Computed values

crystal	space group	system	theory	remark	result	expt.
PtPb4	P4/nbm	-	DFT-PBEsol	-	lattice parameter a 6.713 Å; cell parameter along the c axis 5.883 Å; density 12.83 g/cc; mean distance to the closest neighbouring atom 2.897 Å; smallest first-neighbour distance of lead 2.897 Å; longest Pb bond length in the first coordination shell 3.750 Å	a = 6.664, c = 5.978 Å (diffraction)
tetragonal LiAgIn2S4	I-4, No. 82	-	HSE06@PBE	-	computed Eg 2.33 eV	-
PtPdNi2Si4	Pm	-	DFT-PBEsol	-	volume 13.3 A^3/atom	-
W2SiGe	C2/m	-	DFT (r2SCAN)	-	N(E) within ~0.2 eV of EF 0.621 states/eV per atom; average band velocity magnitude at EF 6.887 10⁵ m/s	-
hexagonal PdRuSi	P-62m, No. 189	-	DFT-PBE	-	N(E) within ~0.2 eV of EF 0.873 states/eV per atom; spin polarization around the Fermi energy -10.10 %; largest atomic spin magnetic moment 0.242 μB	-
cubic Mo3Fe2C	P4132, No. 213	-	DFT-PBE	-	volume 12.7 A^3/atom	-
monoclinic GeSi5	Cm, No. 8	-1.2% (001) biaxial strain	GFN1-xTB (tight binding)	-	volume 23.7 A^3/atom	-
Co	Fm-3m	-	DFT-PBE	doubtful	incompressibility 211 GPa	bulk modulus 187 GPa (fcc)